First-principles data

At the r2SCAN+rVV10 level, NaCdBr3 (R-3) shows a volume of 28.4 Å³/atom.
At the GW (G₀W₀@HSE06) level, RbNaO (Cmcm) shows a calculated band gap of 3.65 eV.
At the r2SCAN meta-GGA level, KBC7 (P-6m2) (no spin) shows a shear modulus of 68 GPa and a Young's modulus of 168 GPa.
At the HSE06 hybrid DFT level, stannite copper manganese tin selenide (I-42m) shows a magnetic moment of 0.00 μB/atom.
At the DFT (PBE) level, samarium mononitride (P63mc) shows a volume of 19.1 Å³/atom. When SmN (Fm-3m) is measured, the volume is 15.89 Å³/atom (diffraction).
According to r2SCAN meta-GGA, NiMnO(AsO4) (C2/c) has a volume of 11.4 Å³/atom.
According to r2SCAN meta-GGA, EuSiO2(OH)2 (C2) has a density of 4.49 g/cm³ and a cohesive energy of 5.19 eV/atom.
According to r2SCAN meta-GGA, NaTl2WF6 (Fm-3m) has a magnetic moment of 0.30 μB/atom.